Task: estimate the PBE0@PBE result for CdZnCl4 (space group P2/m).
Answer: computed band gap E_g 5.81 eV

Q: What does DFT-PBEsol give for Ta5WNb2C6 (space group Pm, no. 6)?
A: The density is 13.29 g/cc, the average nearest-neighbour interatomic distance is 2.174 Å, the lattice constant a is 5.364 Å, the length of lattice vector b is 3.099 Å, the cell length c is 10.28 Å and the conventional-cell β is 99.99 degrees.

Task: estimate the PBE+D3(BJ) result for ZrSeTe (space group P3m1).
Answer: enthalpy of formation -1.11 eV atom⁻¹

Q: What does DFT-PBEsol give for ordered BiSbSe0.5S0.5Te2 (space group Cm, no. 8)?
A: The mean atomic volume is 30.2 Å^3/atom.

Task: estimate the DFT-PBE result for Pd.
Answer: mean atomic volume 15.3 Å^3/atom
As measured, it has a volume of 14.75 Å³/atom (diffraction).

Task: estimate the PW91 result for neutral boron on the silicon site in LiBSiO4 (space group I-4, no. 82) (35-atom cell, from the pure elements) (remark: doubtful: it includes the strain energy of another functional's geometry).
Answer: E_f 3.37 eV

Q: What does DFT-PBEsol give for the (111) facet of cubic CaF2 (18.8 Å film) (remark: doubtful: it includes the strain energy of another functional's geometry)?
A: The surface energy per unit area is 0.43 J m⁻².
In experiments on the (111) surface of CaF2 (Fm-3m), the surface energy is 0.45 J/m² ((111) face, 298 K).

Task: estimate the DFT-PBEsol result for ordered Hf0.5Zr0.5SiO4 (space group Cm, no. 8).
Answer: lattice constant a 12.12 Å, length of lattice vector b 3.741 Å and cell length c 6.438 Å